Calculated properties

| Crystal | Symmetry | Case | measured | Method | Remark | Result |
|---|---|---|---|---|---|---|
| GaAl2P3 | P3m1 | - | - | r²SCAN+rVV10 | - | atomic volume 20.3 Å3/atom |
| CdHgZnTe3 | P3m1 | - | - | PBE | - | Hill-averaged shear modulus G$_{H}$ 14.40 GPa; Young's modulus E in the Hill approximation 38.17 GPa; elastic tensor component C$_{11}$ 55.43 GPa; elastic tensor component C$_{12}$ 28.99 GPa; elastic tensor component C$_{13}$ 22.83 GPa; elastic tensor component C$_{33}$ 67.55 GPa |
| 2H-PbI2 | P-3m1 | - | static permittivity 20.8 (at 0.5 to 1 MHz) | PBE+D3(BJ) | - | static dielectric constant 16.6 |
| α-beryllium chloride | - | under biaxial strain of -1% in the (100) plane | - | GW (G₀W₀@PBE) | - | calculated minimum direct band gap 9.454 eV |
| Ta$_{3}$W$_{4}$ | No. 146 | - | - | PBE | - | ΔH$_{f}$ -0.06 eV/atom |
| Mo2SSe3 | P-3m1 | - | - | LDA | - | calculated minimum direct band gap 1.382 eV |
| Ca$_{4}$Fe$_{6}$WO$_{16}$ | No. 42 | - | - | r²SCAN | - | net magnetization 0.00 μ_B/atom |
| boron nitride | No. 42 | - | BN (hexagonal, AA' stacking, P63/mmc): highest zone-centre phonon 1367 cm⁻¹ (infrared spectroscopy) | GFN1-xTB (tight binding) | without LO-TO splitting | ω$_{max}$(Γ) 1255 cm⁻¹ |
| InBAsSb | No. 25 | - | - | PBEsol | - | softest optical mode frequency at q = 0 (negative if unstable) 41.47 cm⁻¹ |
| Nb$_{2}$WMoS$_{8}$ | No. 25 | - | - | PBEsol | - | calculated E$_{g}$ 0.00 eV |
| ZrSi$_{2}$N$_{4}$ | No. 160 | under biaxial strain of +3.6% in the (0001) plane | - | PET-OMat-S (machine-learned potential) | - | strain-induced change in total energy 28.69 meV per atom; average in-plane normal stress (+ tensile, − compressive) 9.442 GPa |
| YSc4GaN6 | P4mm | - | - | MACE-MPA-0 (machine-learned potential) | without LO-TO splitting | ω$_{max}$(Γ) 596 cm⁻¹ |
| gallium antimonide | No. 186 | keeping the InSb lattice | unstrained GaSb (F-43m): longitudinal speed of sound 4.26 km/s (298 K), transverse speed of sound 2.52 km/s; unstrained GaSb (sphalerite, F-43m): Debye temperature 270 K (at 80 K); unstrained GaSb (zincblende, F-43m): Poisson's ratio 0.31 | r²SCAN+D3(BJ) | - | elastic tensor component C$_{44}$ 23.14 GPa; VRH Poisson's ratio 0.022; longitudinal wave speed c$_{L}$ in a polycrystal 3.386 km s⁻¹; polycrystalline transverse sound velocity 2.367 km s⁻¹; Θ$_{D}$ (elastic) 234.8 K |
| InGaAlP3 | P3m1 | - | - | GW (G₀W₀@PBE) | - | calculated E$_{g}$ 1.71 eV |
| Co$_{2}$GeSi | No. 11 | - | - | PBE | - | net magnetization 0.13 μ_B/atom |
| RbZn4As3 | P4/mmm | - | band gap 0.58 eV (polycrystal, Arrhenius fit of intrinsic resistivity above 595 K) | PBE0 | - | calculated E$_{g}$ 1.24 eV |
| cesium hexafluorobismuthate | No. 148 | applied [1-100]–[0001] shear of +3.6% | - | PBEsol+D3 | - | calculated E$_{g}$ 2.38 eV |
| Ba$_{2}$YBiO$_{6}$ | No. 123 | P4/mmm ordered phase, 33% dissimilar pairs | - | LDA | doubtful: it includes the strain energy of another functional's geometry | relative energy vs. Fm-3m ordering 100.6 meV per atom |
| Ti2Si3C3Sn2 | P3m1 | - | - | PET-OMat-S (machine-learned potential) | - | ΔH$_{f}$ 0.32 eV/atom |
| HfZrSn$_{2}$O$_{8}$ | No. 12 | - | - | MACE-MPA-0 (machine-learned potential) | - | Hill-averaged shear modulus G$_{H}$ 89.09 GPa; Young's modulus E in the Hill approximation 230.3 GPa |
| CoNiCu$_{2}$ | No. 44 | +3% [001] uniaxial strain | - | revTPSS | - | net magnetization 0.53 μ_B/atom |
| wurtzite gallium nitride | No. 186 | under biaxial strain of +4.5% in the (0001) plane | unstrained GaN (P63mc): volume 11.52 Å³/atom (diffraction) | LDA | - | atomic volume 12.0 Å3/atom |
| Mg$_{2}$CdHgTe$_{4}$ | No. 8 | under biaxial strain of -1.5% in the (001) plane | - | MACE-MPA-0 (machine-learned potential) | - | atomic volume 35.3 Å3/atom |
| AgAl4 | P-6m2 | - | - | PBEsol | - | atomic volume 16.4 Å3/atom |